When a Bi substitutional on Pb (site 1 of 3) in Pb6Se5Te (P-3m1, No. 164) (1 in 18) is calculated with r2SCAN meta-GGA, the unit cell dimension a is 4.393 Å, the lattice parameter c is 21.78 Å, the mean distance between the dopant and its 6 nearest neighbours is 2.996 Å and the relative change in volume per atom is -0.101 %.

We ran r2SCAN meta-GGA on stannite Cu2HgGeS4 (I-42m) and found that its unit cell dimension a is 5.512 Å and its lattice parameter c is 10.48 Å. Measurements on Cu2HgGeS4 (I-42m) find a = 5.48, c = 10.532 Å (powder X-ray diffraction).

When a Sn substitutional on Ge in Ge2As2Te5 (P-3m1, No. 164) (25% Sn) is calculated with r2SCAN+rVV10, the unit cell dimension a is 4.138 Å, the lattice parameter c is 17.02 Å, the mean distance between the dopant and its 6 nearest neighbours is 3.092 Å and the relative change in volume per atom is 2.423 %.

We ran r2SCAN meta-GGA on a Fe substitutional on Mn in La2MnPt4Si3 (P-4m2, No. 115) (1 in 4) (remark: not the ground state) and found that its unit cell dimension a is 4.301 Å, its lattice parameter c is 10.04 Å, its mean distance between the dopant and its 4 nearest neighbours is 2.499 Å and its relative change in volume per atom is -0.374 %.